ScMn2 (P63/mmc): theory against experiment

### Lattice constant c
| source | value | notes |
|---|---|---|
| DFT (LDA) | 7.851 Å | calculated |
| experiment | 8.253 Å | powder |
| experiment | 8.278 Å | MgZn2 type (C14) |
| experiment | 8.19 Å | MgZn2 type (C14) |

### Lattice constant a
| source | value | notes |
|---|---|---|
| DFT (LDA) | 4.775 Å | calculated |
| experiment | 5.032 Å | powder |